First-principles data

Task: estimate the PBE+D3(BJ) result for ZnMgO2 (No. 6).
Answer: calculated E_gap 1.9 eV
In experiments on Mg0.5Zn0.5O (alloy), the band gap is 4.5 eV (film).

Task: estimate the PBE0@PBE result for Ge2SeTe (R-3m).
Answer: calculated E_gap 0.8 eV

Task: estimate the AM05 result for CuO (P63/mmc) (at 2.5 GPa).
Answer: calculated E_gap 0.0 eV

Task: estimate the HSE06@PBE result for SnO2 (No. 152).
Answer: calculated E_gap 3.3 eV
When SnO2 (phase not stated) is measured, the band gap is 3.6 eV (bulk, approximate).

Task: estimate the DFT (r2SCAN) result for ideal beta-cristobalite GeO2 (Fd-3m).
Answer: calculated E_gap 3.8 eV
Experimentally, GeO2 (rutile, P42/mnm) has a band gap of 4.68 eV (10 K, optical absorption).

Q: What does PBE+D3(BJ) give for Y4O4SeTe (No. 12)?
A: The calculated E_gap is 1.4 eV.

Q: What does GLLB-SC give for Ga2YN3 (No. 8) (under 5 GPa)?
A: The calculated E_gap is 2.6 eV.

Q: What does HSE06@PBE give for Si2GeO6 (C222) (at 10 GPa)?
A: The calculated E_gap is 6.9 eV.

Task: estimate the GW (G₀W₀@PBE) result for InBr (No. 221).
Answer: calculated E_gap 1.9 eV
As measured, InBr (Cmcm) has a band gap of 2.13 eV (single crystal, 2 K, wavelength-modulated absorption).

Q: What does hybrid DFT (HSE06) give for Ge5Si (No. 156) (biaxial ε_∥ = -2%, (0001) plane)?
A: The calculated E_gap is 0.8 eV.

Q: What does HSE06@PBE give for Cd4Te3Se (No. 215) (+1.8% shear, axes [001] and [110])?
A: The calculated E_gap is 1.3 eV.

Q: What does DFT (PBE) give for SnHfO4 (No. 65) (under uniaxial strain of -2.4% in the [100] direction)?
A: The calculated E_gap is 2.6 eV.

Q: What does DFT (r2SCAN) give for Ni7Hf4Ge6 (No. 229) (under uniaxial strain of -0.8% in the [001] direction)?
A: The calculated E_gap is 0.0 eV.

Task: estimate the DFT (PBE) result for Li2CdGe (Fm-3m).
Answer: calculated E_gap 0.0 eV

Q: What does WC give for AlScLa2O6 (No. 123) (under 1.5 GPa)?
A: The calculated E_gap is 2.8 eV.

Task: estimate the HSE06@PBE result for 2H-SiC (No. 186) (under uniaxial strain of -1.5% in the [11-20] direction).
Answer: calculated E_gap 3.0 eV
In experiments on unstrained SiC (2H, P63mc), the band gap is 3.2 eV.

Q: What does LAK give for MgGe2O5 (No. 63)?
A: The calculated E_gap is 3.0 eV.

Task: estimate the DFT (PBEsol) result for LaAs3O9 (C2221) (on the lattice of LaP3O9).
Answer: calculated E_gap 3.1 eV

Q: What does HSE06@PBE give for Al2AsPO8 (I-4) (+2.4% biaxial strain in the (001) plane)?
A: The calculated E_gap is 6.6 eV.

Q: What does DFT (LDA) give for Ge2Si3 (No. 44) (under uniaxial strain of +1% in the [001] direction)?
A: The calculated E_gap is 0.4 eV.

Task: estimate the DFT (PBE) result for open-framework Si (Si24) (biaxial ε_∥ = +3%, (100) plane).
Answer: calculated E_gap 0.4 eV
Experimentally, unstrained Si (open-framework Si24, Cmcm) has a band gap of 1.3 eV (quasidirect).

Task: estimate the HSE06@PBE result for HfZrO4 (P-4m2) (+3.6% shear strain between [001] and [110]).
Answer: calculated E_gap 6.3 eV

Q: What does HSE06+D3(BJ) give for BiSbSeTe2 (No. 11) (biaxial ε_∥ = +2.4%, (010) plane)?
A: The calculated E_gap is 0.4 eV.

Q: What does DFT (PBE) give for SnTi2Ba3O9 (No. 65) (under 10 GPa)?
A: The calculated E_gap is 2.4 eV.

Q: What does DFT (r2SCAN) give for SrPt2 (Fd-3m)?
A: The calculated E_gap is 0.0 eV.
In the lab, it shows a band gap of 0 eV (C15, a metal, no gap).

Q: What does DFT (r2SCAN) give for Zr3HfO8 (No. 115) (biaxial ε_∥ = +2.25%, (100) plane)?
A: The calculated E_gap is 4.6 eV.

Task: estimate the HSE06@PBE result for BaB2S4 (No. 9).
Answer: calculated E_gap 3.6 eV

Task: estimate the AM05 result for Hf2VWMn4 (R-3m).
Answer: calculated E_gap 0.0 eV

Q: What does rSCAN give for V4CN3 (No. 156)?
A: The calculated E_gap is 0.0 eV.

Q: What does MS2 give for AlGa7P6Sb2 (No. 6)?
A: The calculated E_gap is 0.5 eV.

Task: estimate the hybrid DFT (HSE06) result for SnTiPb2O6 (No. 25) (biaxial ε_∥ = -0.75%, (001) plane).
Answer: calculated E_gap 3.4 eV

Task: estimate the mBJ result for In2YLaO6 (No. 156) (under 6 GPa).
Answer: calculated E_gap 3.2 eV